Crystal & Symmetry & System & Functional & Cell volume per atom [Å³/atom] & measured \\
\hline
AgCuO & No. 63 & - & PBE & 14.4 & - \\
cubic strontium zirconate & No. 221 & - & rev-vdW-DF2 & 14.5 & SrZrO3 (Pnma): volume = 13.79 Å³/atom (diffraction) \\
Cd2Bi & No. 191 & - & r2SCAN & 26.4 & - \\
tantalum nitride & No. 109 & (001) in-plane biaxial strain of -1% & r2SCAN & 10.7 & unstrained TaN (P6/mmm): volume = 11.31 Å³/atom (diffraction) \\
ordered W0.5Mo0.5O3 & No. 129 & pressure: 2.5 GPa & PBE & 14.1 & - \\
CuSn2 & No. 139 & - & PBE+D3(BJ) & 20.9 & - \\
ordered Sn0.5Si0.5O2 & No. 4 & pressure: 2.5 GPa & PBEsol & 12.0 & - \\
simple cubic antimony & - & - & TPSS & 29.6 & volume = 31.55 Å³/atom (diffraction) \\
YSc2InN4 & No. 160 & - & PBE & 12.7 & - \\
Al2SeS & R3m & - & optB88-vdW & 24.1 & - \\
cubic barium titanate & No. 221 & (001) in-plane biaxial strain of -0.8% & LDA & 12.1 & unstrained BaTiO3 (Pm-3m): volume = 12.86 Å³/atom (diffraction) \\
Pb2BiNbO6 & No. 123 & - & WC & 15.2 & - \\